Calculated properties

crystal  space group  expt.  functional  result
YCo9Si4  I4/mcm  -  r2SCAN meta-GGA  density 7.20 g/cm3; E_compound − E_competing phases 9 meV/atom; cohesive energy of the solid 5.07 eV per atom; electronic density of states at the Fermi level N(E_F) 0.33 per eV per atom
2H-CuAlO2  P63/mmc  volume 9.99 Å³/atom (diffraction)  r2SCAN meta-GGA  average volume per atom 10 Å³/atom